First-principles data

When Rh2FeSn [I4/mmm] is calculated with DFT-PBE, the maximum magnetic moment on an individual atom is 3.16 μ_B, the μ_0M_s is 0.75 T, the unsigned degree of spin polarisation at EF is 49 % and the energy change from FM to the most stable non-FM ordering is 48 meV per magnetic atom. As measured, Rh2FeSn (I4/mmm) has a saturation moment per atom of 0.925 μB (tetragonally distorted Heusler, 4.2 K).

When BaLa2CoS5 [I4/mcm] is calculated with DFT-PBE, the maximum magnetic moment on an individual atom is 2.01 μ_B, the μ_0M_s is 0.00 T and the energy change from FM to the most stable non-FM ordering is -18 meV per magnetic atom.

We ran DFT-r2SCAN on zinc-blende manganese sulfide and found that its maximum magnetic moment on an individual atom is 4.12 μ_B, its μ_0M_s is 0.00 T and its energy change from FM to the most stable non-FM ordering is -195.2 meV per magnetic atom. In experiments on it, the ordered moment is 5 μB (β, for Mn, 4.7 K).

We ran DFT-PBEsol on CoRh [Pmma] and found that its maximum magnetic moment on an individual atom is 1.62 μ_B, its μ_0M_s is 0.00 T, its unsigned degree of spin polarisation at EF is 0.0 % and its energy change from FM to the most stable non-FM ordering is -25 meV per magnetic atom.

We ran DFT-PBE on TiMnCo4Si2 [P4/mmm] and found that its maximum magnetic moment on an individual atom is 3.01 μ_B, its μ_0M_s is 0.88 T, its unsigned degree of spin polarisation at EF is 100 % and its energy change from FM to the most stable non-FM ordering is 18 meV per magnetic atom.

We ran r²SCAN+U on Rb2Fe2O5 [P4/nmm] (remark: the magnetic order is undecided) and found that its maximum magnetic moment on an individual atom is 3.60 μ_B, its μ_0M_s is 0.00 T, its unsigned degree of spin polarisation at EF is 0.0 % and its energy change from FM to the most stable non-FM ordering is -62.5 meV per magnetic atom.

When RbCo2Sb2 [I4/mmm] is calculated with r²SCAN+rVV10, the maximum magnetic moment on an individual atom is 1.56 μ_B, the μ_0M_s is 0.00 T, the unsigned degree of spin polarisation at EF is 0.0 % and the energy change from FM to the most stable non-FM ordering is -43.9 meV per magnetic atom.

When YbVO4 (ytterbium orthovanadate) [I41/a] is calculated with DFT-r2SCAN, the maximum magnetic moment on an individual atom is 0.94 μ_B, the μ_0M_s is 0.17 T and the energy change from FM to the most stable non-FM ordering is 1 meV per magnetic atom.

When FeO (iron(II) oxide) [Immm] is calculated with r²SCAN+U (remark: the magnetic order is undecided), the maximum magnetic moment on an individual atom is 3.45 μ_B and the μ_0M_s is 0.00 T. Experiment gives FeO (Fm-3m) an ordered moment of 4.03 μB (for Fe, for the composition Fe₀.₉₉O, at 8 K, by neutron diffraction, on a powder).

We ran DFT-r2SCAN on UPd2Sn [I4/mmm] and found that its maximum magnetic moment on an individual atom is 2.31 μ_B, its μ_0M_s is 0.00 T, its unsigned degree of spin polarisation at EF is 0.0 % and its energy change from FM to the most stable non-FM ordering is -80 meV per magnetic atom.

When Cr(BF4)F [C2] is calculated with r²SCAN+rVV10, the maximum magnetic moment on an individual atom is 3.06 μ_B, the μ_0M_s is 0.00 T and the energy change from FM to the most stable non-FM ordering is -23 meV per magnetic atom.

When NbCo3Pt4 [P4/mmm] is calculated with DFT-r2SCAN, the maximum magnetic moment on an individual atom is 2.24 μ_B, the μ_0M_s is 0.61 T, the unsigned degree of spin polarisation at EF is 33 % and the energy change from FM to the most stable non-FM ordering is 17 meV per magnetic atom.